DFT results

Within PET-MAD-S 1.6 (machine-learned potential), CdZn4Se5 (R3m) (-2.25% biaxial strain in the (0001) plane, other dimensions held) (remark: without LO-TO splitting) is found to have a highest-frequency Γ mode without LO–TO splitting of 252 1/cm.
Within r²SCAN, hexagonal SrAuAs (P6₃/mmc) (remark: without LO-TO splitting) is found to have a highest-frequency Γ mode without LO–TO splitting of 157 1/cm.
Within HISS, tetragonal V₄MoAl (P4/mmm) (remark: without LO-TO splitting) is found to have a highest-frequency Γ mode without LO–TO splitting of 354 1/cm.
Within r²SCAN, hexagonal InAgZn (P6̄m2) (remark: without LO-TO splitting) is found to have a highest-frequency Γ mode without LO–TO splitting of 169 1/cm.
In the lab, unstrained TaS2 (2H, P63/mmc) shows a highest zone-centre phonon of 404 cm⁻¹ (single crystal, 300 K, Raman spectroscopy). Within optPBE-vdW, 3R-tantalum disulfide (R3m) (-3% strain applied along the [0001] axis) (remark: without LO-TO splitting) is found to have a highest-frequency Γ mode without LO–TO splitting of 390 1/cm.
Within HSE, LaAuZn2Sn (I4mm) (remark: without LO-TO splitting) is found to have a highest-frequency Γ mode without LO–TO splitting of 174 1/cm.
hexagonal TiSiC₂ (P6₃mc) was studied in GGA-PBEsol (remark: without LO-TO splitting), where its highest-frequency Γ mode without LO–TO splitting equals 790 1/cm.
Within GGA-PBEsol, cubic CaGeO3 perovskite (Pm-3m) (remark: without LO-TO splitting) is found to have a highest-frequency Γ mode without LO–TO splitting of 691 1/cm.
tetragonal Zr₂Si₂TeSe (P4mm) (+1% biaxial strain parallel to (110)) was studied in PET-OMAD-S (machine-learned potential) (remark: without LO-TO splitting), where its highest-frequency Γ mode without LO–TO splitting equals 313 1/cm.
Within SevenNet-l3i5 (machine-learned potential), orthorhombic Zr₄CN₃ (Amm2) (remark: without LO-TO splitting) is found to have a highest-frequency Γ mode without LO–TO splitting of 666 1/cm.
tetragonal V₄PdZn (P4/mmm) was studied in HSE (remark: without LO-TO splitting), where its highest-frequency Γ mode without LO–TO splitting equals 321 1/cm.
SnSi3 (P3m1) was studied in SevenNet-l3i5 (machine-learned potential) (remark: without LO-TO splitting), where its highest-frequency Γ mode without LO–TO splitting equals 404 1/cm.
MgCd2ZnO4 (R3m) (+1.8% shear strain between [0001] and [11-20]) was studied in GGA-PBEsol (remark: without LO-TO splitting), where its highest-frequency Γ mode without LO–TO splitting equals 589 1/cm.
hexagonal LuNbN₂ (P6₃/mmc) was studied in PET-MAD-S 1.6 (machine-learned potential) (remark: without LO-TO splitting), where its highest-frequency Γ mode without LO–TO splitting equals 654 1/cm.
Experimentally, unstrained ZnMoO4 (P2/c) has a highest zone-centre phonon of 878 cm⁻¹ (powder, FT-Raman). Within LC-ωPBE, monoclinic ZnMoO₄ (zinc molybdate) (P2/c) (+3% strain applied along the [001] axis) (remark: without LO-TO splitting) is found to have a highest-frequency Γ mode without LO–TO splitting of 965 1/cm.
Within HSE, orthorhombic Ca₃SiO (Imma) (+2% equibiaxial strain in (001), other strain components zero) (remark: without LO-TO splitting) is found to have a highest-frequency Γ mode without LO–TO splitting of 369 1/cm.
Within GAM, In4N2PSb (P3m1) (remark: without LO-TO splitting) is found to have a highest-frequency Γ mode without LO–TO splitting of 468 1/cm.
orthorhombic YLu₃Zr₂P₆ (Amm2) (-1.5% biaxial strain parallel to (010)) was studied in PET-OMAD-S (machine-learned potential) (remark: without LO-TO splitting), where its highest-frequency Γ mode without LO–TO splitting equals 367 1/cm.
Within GGA-PBEsol, tetragonal Al₄AsSe₃ (I4/mmm) (remark: without LO-TO splitting) is found to have a highest-frequency Γ mode without LO–TO splitting of 228 1/cm.
Within r²SCAN, tetragonal ordered Ba₀.₇₅Ca₀.₂₅Se (P4/mmm) ([110] axis strained by -4.5%, remaining dimensions unchanged) (remark: without LO-TO splitting) is found to have a highest-frequency Γ mode without LO–TO splitting of 190 1/cm.
orthorhombic ordered Nb₀.₅Ta₀.₅Mo₂ (Cmmm) ([100]–[001] shear strain: +4.5%) was studied in PET-OMat-S (machine-learned potential) (remark: without LO-TO splitting), where its highest-frequency Γ mode without LO–TO splitting equals 258 1/cm.
Within rev-vdW-DF2, trigonal Sr₂MgS₃ (P3̄m1) (remark: without LO-TO splitting) is found to have a highest-frequency Γ mode without LO–TO splitting of 311 1/cm.
Within GGA-PBEsol, tetragonal RuCoNiAl₃ (P4mm) (+1% biaxial strain parallel to (110)) (remark: without LO-TO splitting) is found to have a highest-frequency Γ mode without LO–TO splitting of 382 1/cm.
Within GGA-PBEsol, cubic CaPbF₆ (calcium hexafluoroplumbate) (Fm3̄m) (remark: without LO-TO splitting) is found to have a highest-frequency Γ mode without LO–TO splitting of 560 1/cm.